DFT results

When VN (P63mc) is calculated with DFT-PBEsol (remark: doubtful), the DOS within ~0.2 eV of E$_{F}$ is 0.472 states/eV per atom and the mean Fermi velocity ⟨v$_{F}$⟩ is 2.294 10⁵ m/s.
When CuPt-ordered In$_{2}$PAs (R3m) (ε$_{biax}$ = +3% in the (0001) plane) is calculated with GFN1-xTB (tight binding) (remark: without LO-TO splitting), the highest phonon wavenumber at q = 0 (without LO–TO splitting) is 316 cm-1.
We ran DFT (LDA) on ZnGeTe$_{2}$ (R$\bar{3}$m) and found that its lowest zone-center optical phonon frequency (negative if imaginary) is 44.49 cm-1.
We ran DFT-PBE on PtNi$_{3}$Ge$_{2}$Si$_{2}$ (Pm) (ε$_{biax}$ = -0.5% in the (001) plane) and found that its longest Si–neighbour distance in the first coordination sphere is 2.777 Å and its ε$_{⊥}$ (normal to the (001) plane) is 0.605 %.
When CuAuGe$_{2}$ (Pmn2$_{1}$) is calculated with PET-OMat-S (machine-learned potential), the lowest zone-center optical phonon frequency (negative if imaginary) is 25.73 cm-1.
When Lu$_{4}$Y$_{2}$O$_{9}$ (R3) (in the La$_{4}$Y$_{2}$O$_{9}$ lattice) is calculated with DFT-PBEsol, the average nearest-neighbour interatomic distance is 2.222 Å and the mean first-shell distance at the Lu site is 2.414 Å.
When CuPt-ordered GaAlAs2 (R3m) (+3.6% uniaxial strain along [0001], other dimensions held) is calculated with GW (G0W0 from PBE), the calculated min. direct gap is 1.403 eV.
We ran DFT-PBE on fcc Fe (Fm$\bar{3}$m) (remark: not the ground state; doubtful) and found that its mass density is 8.786 g/cc. In the lab, it shows a density of 7.65 g/cm³ (γ, fcc, high-temperature phase).
When Al4N3P (P-43m) is calculated with optB88-vdW, the Voigt–Reuss–Hill shear modulus is 87.91 GPa, the polycrystalline Young's modulus (Hill) is 221.0 GPa, the single-crystal elastic constant C11 is 225.4 GPa, the single-crystal elastic constant C12 is 114.6 GPa, the single-crystal elastic constant C44 is 119.8 GPa and the Poisson's ratio (Hill) is 0.257.
We ran SevenNet-0 (machine-learned potential) on LiF (Pm-3m) and found that its volume is 8.4 Å³ per atom. Measurements on LiF (Fm-3m) find a volume of 8.17 Å³/atom (diffraction).
We ran DFT-PBE on IrNiGe2 (Pmc21) and found that its calculated E$_{gap}$ is 0.00 eV.
When V3MoO6 (R3) (+1.6% biaxial strain in the (0001) plane) is calculated with DFT-r2SCAN (remark: doubtful), the ε$_{⊥}$ (normal to the (0001) plane) is -1.656 %.
When IrAgCd$_{4}$Ga$_{2}$ (R3m) is calculated with DFT-PBEsol, the formation energy is 0.00 eV per atom.
When Y3AlO6 (R3) (-1.2% uniaxial strain along [11-20]) is calculated with HSE06@PBE, the calculated E$_{gap}$ is 6.45 eV.
When filled skutterudite CaFe$_{4}$Sb$_{12}$ is calculated with DFT-PBE, the volume is 22.9 Å³ per atom.
We ran DFT-r2SCAN on AgInAu$_{2}$Sn (P3m1) (under 2 GPa) and found that its calculated E$_{gap}$ is 0.00 eV.
We ran DFT-PBE on TaNbMo (P3m1) and found that its formation energy is -0.08 eV per atom.
We ran DFT-PBEsol on CuCd2Al (Pm) and found that its DOS within ~0.2 eV of E$_{F}$ is 0.228 states/eV per atom.
We ran optB88-vdW on spinel Y2CdS4 (Fd-3m) and found that its calculated E$_{gap}$ is 1.11 eV.
We ran DFT-PBE on a 2D slab of SnSb$_{2}$S$_{2}$Te$_{2}$ (+1% in-plane biaxial strain) (remark: doubtful) and found that its average electron effective mass is 0.30 m_e.
We ran DFT-PBEsol on Ta$_{2}$Nb$_{2}$Si$_{3}$Ge (Pm) and found that its cell parameter a is 4.917 Å, its b is 3.230 Å, its c is 8.000 Å, its mass density is 9.207 g/cc, its average nearest-neighbour interatomic distance is 2.647 Å and its ∠(a, c) of the conventional cell is 90.01 deg.
When cubic PbTiO3 (Pm-3m) (started as Pm-3m) is calculated with DFT-PBE, the formation energy is -2.30 eV per atom. Experiment gives PbTiO3 (macedonite, P4mm) a formation enthalpy of -1198.7 kJ/mol (298.15 K).
When LiSi$_{2}$C$_{4}$ (Amm2) is calculated with DFT-PBE, the mass density is 2.117 g/cc, the average nearest-neighbour interatomic distance is 1.690 Å, the cell parameter a is 3.884 Å, the b is 4.993 Å, the c is 8.991 Å and the average distance from the Si site to its 4 nearest neighbors is 2.150 Å.
We ran PBE0 on SnHfO$_{4}$ (Cmmm) and found that its calculated min. direct gap is 4.784 eV.